* WCo(11-20) surface (No. 187), 5.4 Å film: DFT-PBEsol computed band gap 0.00 eV
* PtSSe (P21/m), sheet, 2 layers: PBE+D3(BJ) cleavage energy 0.63 J/m²
* InGaS2 (No. 164), sheet, 2 layers: PBE+D3(BJ) cleavage energy 0.28 J/m²
* LaYAl2O6 (No. 155), Sn atom occupying an Al lattice site (Sn_{Al}), 1 in 8: PBEsol0 computed max. energy gap near EF 3.645 eV, computed HOMO-LUMO energy gap ΔEHL 2.005 eV, net spin magnetic moment per cell 1 Bohr magnetons, largest atomic spin magnetic moment 0.146 Bohr magnetons
* WMoTe4 (No. 8), sheet, 1 layer: DFT-r2SCAN E_vac − E_VBM 4.94 eV
* Bi2Te3 (No. 166), sheet, 1 layer: HSE06+D3(BJ) computed minimum direct band gap 1.803 eV; vs measured: bulk Bi2Te3 (R-3m): smallest direct gap 0.18 eV
* Ga4PAs3 (No. 160), Fe atom occupying a Ga lattice site (Fe_{Ga}) (site 1 of 4), under -0.5% of biaxial strain in the (0001) plane ({111} on the underlying cubic axes), 1 in 16: HSEsol computed max. energy gap near EF 0.458 eV, computed HOMO-LUMO energy gap ΔEHL 0.458 eV, net spin magnetic moment per cell 5 Bohr magnetons, largest atomic spin magnetic moment 3.680 Bohr magnetons; vs measured: Ga4PAs3 (alloy, F-43m): band gap 1.72 eV (film, photoluminescence)
* TaN, (10-10) film, about 8 Å thick, with Zr for the outermost Ta: DFT-r2SCAN average DOS within approximately ±0.2 eV of the Fermi level 0.376 states/eV per atom